DFT results

formula  symmetry  system  theory  remark  result  experimental value
Pb2SeTe  -  sheet  vdW-DF3-opt2  doubtful  CBM depth below vacuum 3.67 eV  -
RbCd2Zn2As3  #115  -  PET-OMat-S (machine-learned potential)  -  formation enthalpy -0.23 eV atom⁻¹  -
Gd2B3C2  #65  uniaxially strained by +0.75% along [001]  r2SCAN meta-GGA  -  volume per atom 12.5 A^3/atom  -
PbCrF4  C2/m  -  DD-r2SCANH  -  magnetic moment per atom 0.67 μ_B/atom  -
YScO4  #8  (001) in-plane biaxial strain of +0.5%  SevenNet-0 (machine-learned potential)  -  volume per atom 12.1 A^3/atom  -
BaNiGe2  Cmcm  -  HISS  -  calculated Eg 0.00 eV  -
ScInPo2  #164  -  WC  -  density of states within about 0.2 eV of the Fermi energy 0.180 states/eV per atom; average Fermi velocity 5.072 10⁵ m/s; G_VRH 17.16 GPa; E_VRH 44.34 GPa; second-order elastic constant C11 52.23 GPa; second-order elastic constant C12 23.32 GPa  -
Rb2WClI2Br3  Fmm2  +0.5% uniaxial strain along [100]  r2SCAN meta-GGA  -  volume per atom 35.1 A^3/atom  -
Zr2InC MAX phase  -  -  HSE06 hybrid DFT  -  volume per atom 18.2 A^3/atom  -
C8H6Se2  #14  -  HSE06+D3(BJ)  -  lowest zone-center optical phonon frequency (negative if imaginary) 31.40 cm-1  -
Au3Bi  #139  -  BEEF-vdW  -  density of states within about 0.2 eV of the Fermi energy 0.403 states/eV per atom; average Fermi velocity 7.160 10⁵ m/s  -
CoPt4Fe3  #139  -  PET-OMat-S (machine-learned potential)  not the ground state  formation enthalpy -0.21 eV atom⁻¹  -
Tl6WO12  #148  at the lattice parameters of La6WO12  DFT (PBEsol)  -  density of states within about 0.4 eV of the Fermi energy 0.455 states/eV per atom  -
monoclinic WO3  #14  -  r2SCAN meta-GGA  -  calculated Eg 2.01 eV  band gap 2.6 eV (n-type)
Y2NiAl4Ge2  #139  (110) in-plane biaxial strain of -3.6%  HSE06 hybrid DFT  -  density of states within about 0.2 eV of the Fermi energy 0.277 states/eV per atom  -
Li3Sc3Pd2PtSi3  #44  -  GAM  -  formation enthalpy -0.54 eV atom⁻¹  -
La2CuAu3Sn4  P-4m2  -  MACE-MPA-0 (machine-learned potential)  -  volume per atom 24.4 A^3/atom  -
Ca3SiO  #74  uniaxially strained by -0.5% along [010]  HSE06 hybrid DFT  -  volume per atom 20.8 A^3/atom  unstrained Ca3SiO (Pnma): volume 20.98 Å³/atom (diffraction)
C2H8N6NiS2  #14  -  rVV10  -  volume per atom 10.0 A^3/atom  volume 10.35 Å³/atom (293 K, diffraction)
TiNi2Zn  #123  -  r2SCAN meta-GGA  -  density 7.662 g/cc; average nearest-neighbor distance ⟨dNN⟩ 2.535 Å; cell length a 2.996 Å; cell length c 5.567 Å; average distance from the Zn site to its 14 nearest neighbors 2.703 Å  -
Cs2Eu2PAs  #99  -  MACE-MPA-0 (machine-learned potential)  -  incompressibility 20 GPa  -
KMg4As3  #166  -  MACE-MPA-0 (machine-learned potential)  -  volume per atom 25.8 A^3/atom  -
ZnBi2Te  #160  -  BEEF-vdW  -  formation enthalpy -0.15 eV atom⁻¹  -
MnIr2Si  Fm-3m  -  TPSS  -  formation enthalpy -0.42 eV atom⁻¹  -
C4S6  P21/c  -1% biaxial strain in the (010) plane  rVV10  doubtful  CBM effective mass 1.66 mₑ  -
GdCoGe3  #107  -  HISS  -  density of states within about 0.2 eV of the Fermi energy 0.223 states/eV per atom; electron spin polarization in an energy window around EF -3.41 %; max. atomic spin moment ms 7.099 Bohr magnetons  -
MgZnAl4Se8  #160  -  MACE-MPA-0 (machine-learned potential)  -  second-order elastic constant C44 18.07 GPa; Hill-averaged Poisson ratio 0.348; longitudinal acoustic velocity (polycrystalline average) 4.643 km s⁻¹; aggregate shear-wave velocity VS 2.241 km s⁻¹; θD^el 266.2 K  -
Mn2Ga3  P4/m  spins ferromagnetic  DFT (PBEsol)  -  volume per atom 13.5 A^3/atom  -
TiTaIrNi5  #25  (010) in-plane biaxial strain of -0.5%  DFT (PBEsol)  -  strain energy per atom 0.745 meV/atom; mean in-plane stress (negative in compression) -2.000 GPa  -
NbCu2Al  #194  -  r2SCAN meta-GGA  -  density of states within about 0.2 eV of the Fermi energy 0.294 states/eV per atom  -
V2WO8  #1  ordered Cm structure with 20% unlike-atom pairs  r2SCAN meta-GGA  -  volume per atom 12.9 A^3/atom  -
TaNbPt8  #65  -  PET-OMAD-S (machine-learned potential)  -  lowest zone-center optical phonon frequency (negative if imaginary) 56.64 cm-1  -